Crystal & Space group & System & Method & Remark & Result & experiment \\
\hline
Pb$_{5}$S$_{2}$SeTe$_{2}$ & C2/m, no. 12 & - & WC & - & calculated E$_{g}$ (direct) 0.560 eV & - \\
intermetallic MnPd$_{8}$ & I4/mmm, no. 139 & - & HSE & - & atomic volume 15 Å³ per atom & - \\
CsBaF3 & R3c & - & LAK & doubtful: it includes the strain energy of another functional's geometry & enthalpy of formation -3.7 eV per atom & - \\
Y$_{2}$O$_{2}$Te & I4/mmm, no. 139 & uniaxially strained by -0.8% along [100] & HSE & - & calculated E$_{g}$ (direct) 3.021 eV; elastic strain energy 0.746 meV atom⁻¹; applied uniaxial stress (σ > 0 for tension) -1.473 GPa & - \\
intermetallic Zr$_{2}$MnFeRu$_{4}$ & I4/mmm, no. 139 & - & GGA-PBEsol & - & compression modulus 208 GPa & - \\
intermetallic ScZrRuFe & F-43m, no. 216 & - & r²SCAN & - & DOS within ~0.2 eV of E$_{F}$ 0.533 states/eV per atom; Fermi velocity averaged over the Fermi surface 5.289 10⁵ m/s & - \\
Fe2Al3 & P-3m1 & on the lattice of Fe2Ga3 & HSE & - & calculated electronic band gap 0.0 eV & - \\
TiCoSi & P-62m & - & LDA & doubtful: the average over energy may be far from the value at the Fermi level itself, and can even change the other way & DOS within ~0.2 eV of E$_{F}$ 0.723 states/eV per atom & - \\
K$_{2}$SrSiO$_{4}$ & I-42m, no. 121 & - & SevenNet-l3i5 (machine-learned potential) & - & atomic volume 17 Å³ per atom & - \\
ZnTe (zinc telluride) & R-3m, no. 166 & - & PET-MAD-S 1.6+D3(BJ) (machine-learned potential) & - & directionally averaged lattice thermal conductivity κ$_{L}$ at 300 K 5.134 W m⁻¹ K⁻¹; lattice thermal conductivity κ$_{⊥}$ (normal to c) at 300 K 7.016 W m⁻¹ K⁻¹; lattice thermal conductivity parallel to c (300 K) 1.371 W m⁻¹ K⁻¹; orientation-averaged phonon thermal conductivity at 300 K for isotopically pure material 5.234 W m⁻¹ K⁻¹ & ZnTe (F-43m): thermal conductivity = 18 W/(m K) (300 K); ZnTe (cubic, F-43m): thermal conductivity = 0.18 W/(cm K) (300 K) \\
Sn3Ge3Se3STe2 & Cm & - & SOGGA & - & enthalpy of formation -0.3 eV per atom & - \\
Ba$_{3}$Fe$_{2}$PbO$_{9}$ (barium iron lead oxide) & P-3m1, no. 164 & - & GGA-PBEsol & not the ground state & lowest zone-center optical phonon frequency (negative if imaginary) -200.5 cm^-1 & - \\
Co3InN & Pm-3m & - & GGA-PBEsol & - & ρ 9.319 g/cm3; average distance from each atom to its closest neighbor 2.052 Å; lattice parameter a 3.790 Å; mean Co-site bond distance (CN = 2) 1.895 Å & a = 3.854 Å (powder diffraction) \\
Ti$_{2}$N$_{2}$O & I4/mmm, no. 139 & - & WC & without LO-TO splitting & top zone-centre optical mode 779 cm^-1 & - \\
intermetallic LaZr$_{2}$Ir$_{2}$ & I4/mmm, no. 139 & - & PET-MAD-S 1.6 (machine-learned potential) & - & atomic volume 23 Å³ per atom & - \\
HfSSe & P6$_{3}$mc, no. 186 & - & HSE06+D3(BJ) & without LO-TO splitting & top zone-centre optical mode 329 cm^-1 & - \\
intermetallic AuCuCoSn & P3m1, no. 156 & - & HSE & - & DOS within ~0.2 eV of E$_{F}$ 0.279 states/eV per atom; Fermi velocity averaged over the Fermi surface 6.412 10⁵ m/s; Voigt–Reuss–Hill shear modulus 21.42 GPa; VRH-averaged elastic modulus E 59.98 GPa; C$_{11}$ 125.4 GPa; C$_{12}$ 101.7 GPa & - \\
intermetallic Hf$_{2}$VPt & Fm-3m, no. 225 & - & WC & - & DOS within ~0.2 eV of E$_{F}$ 0.931 states/eV per atom; Fermi velocity averaged over the Fermi surface 2.799 10⁵ m/s; spin polarization P close to the Fermi level -58.88 %; max. atomic spin moment m$_{s}$ 1.108 μB & - \\
BaPbSO$_{6}$ & P312, no. 149 & - & GGA-PBEsol & - & compression modulus 95 GPa & - \\
intermetallic ZrScAg$_{8}$ & P4/m, no. 83 & - & rVV10 & - & enthalpy of formation -0.1 eV per atom & - \\
Cs$_{5}$AuO$_{2}$Te & P4/mmm, no. 123 & - & LDA & - & compression modulus 25 GPa & - \\
ordered Si$_{0.5}$Ge$_{0.5}$ & P-6m2, no. 187 & - & HSE & - & lattice parameter a 3.918 Å; length of lattice vector c 12.86 Å; ρ 3.913 g/cm3; average distance from each atom to its closest neighbor 2.391 Å; shortest Ge nearest-neighbour distance 2.399 Å; longest Ge bond length in the first coordination shell 2.476 Å & - \\
LaMo$_{2}$Si$_{2}$C & P4/mmm, no. 123 & - & LAK & doubtful: it includes the strain energy of another functional's geometry & enthalpy of formation -0.5 eV per atom & - \\
Zn$_{4}$SSe$_{2}$Te & Pmm2, no. 25 & shear strain of +3.6% between the [100] and [010] directions & HSE & - & calculated electronic band gap 2.0 eV & - \\
Ca$_{4}$As$_{2}$ClI & R-3m, no. 166 & - & PET-OMat-S (machine-learned potential) & - & enthalpy of formation -1.6 eV per atom & - \\
BaNiRuGe$_{2}$ (barium nickel ruthenium germanide) & F222, no. 22 & - & HSE & - & atomic volume 21 Å³ per atom & - \\
VIrGe (vanadium iridium germanide) & F-43m, no. 216 & - & GGA-PBEsol & doubtful & static ε$_{r}$ 45 & - \\
TiNiAl4 & Amm2 & - & HISS & - & calculated electronic band gap 0.0 eV & - \\
Sr2AlO3H & I4mm & at 3 GPa & HSE & - & calculated electronic band gap 5.3 eV & - \\
Sc$_{4}$Al$_{3}$N$_{7}$ (scandium aluminum nitride) & R-3m, no. 166 & - & r2SCAN+rVV10 & doubtful: it includes the strain energy of another functional's geometry & enthalpy of formation -1.9 eV per atom & - \\
Cs2Na2Mg4SbAs3 & I4mm & - & PET-MAD-S 1.6 (machine-learned potential) & - & compression modulus 22 GPa & - \\
MgScPtAu & F-43m & on the lattice of MgScPtCu & PET-MAD-S 1.6 (machine-learned potential) & - & lowest zone-center optical phonon frequency (negative if imaginary) 80.69 cm^-1 & - \\